formula & symmetry & system & functional & volume [Å³ per atom] & measured \\
\hline
CdSrPBr & R3m & - & DFT-HSE06 & 30.4 & - \\
platinum palladium telluride (Pt5PdTe12) & C2/m & - & rev-vdW-DF2 & 26.0 & - \\
CuBi & Pmma & - & SCAN+rVV10 & 21.1 & - \\
indium gallium tungsten oxide (InGaWO6) & P-31c & under uniaxial strain of -0.5% in the [0001] direction & DFT-r2SCAN & 11.4 & - \\
Mg2Al intermetallic & Cmcm & - & EAM (force field) & 21.7 & - \\
He & Fm-3m & at 4 GPa & r2SCAN+rVV10 & 8.3 & - \\
CO2 & P42/mnm & at 2 GPa & HSE06+D3 & 12.9 & CO2 (Pa-3) at ambient pressure: volume 14.82 Å³/atom (150 K, diffraction) \\
Sc4PdAg2Ga intermetallic & R-3m & - & r2SCAN-L & 19.2 & - \\
Pb2ZrTiO6 (PZT 50/50) & P4mm & - & DFT (LDA) & 13.0 & - \\
Hf2MnPt9 intermetallic & P4/mmm & opposite spins on successive (100) layers & DFT-PBEsol & 15.4 & - \\
Cs3RbSn4Bi4 intermetallic & Cm & under uniaxial strain of -1.5% in the [001] direction & DFT-PBEsol & 41.4 & - \\
hafnium zirconium selenide (Hf2ZrSe6) & R-3 & - & r2SCAN+D3(BJ) & 25.2 & - \\
NbRuFeIn intermetallic & F-43m & +1.5% isotropic strain within the (001) plane & DFT-PBEsol & 15.1 & - \\
calcium iron silicide (CaFeSi2) & Cmcm & under 10 GPa & DFT-PBEsol & 15.2 & - \\
Pt2NiSn intermetallic & P4/mmm & - & DFT-PBEsol & 15.0 & - \\
vacancy-ordered double perovskite cesium hexabromostannate & - & - & PBEsol+D3(BJ)-ATM+SOC & 32.4 & - \\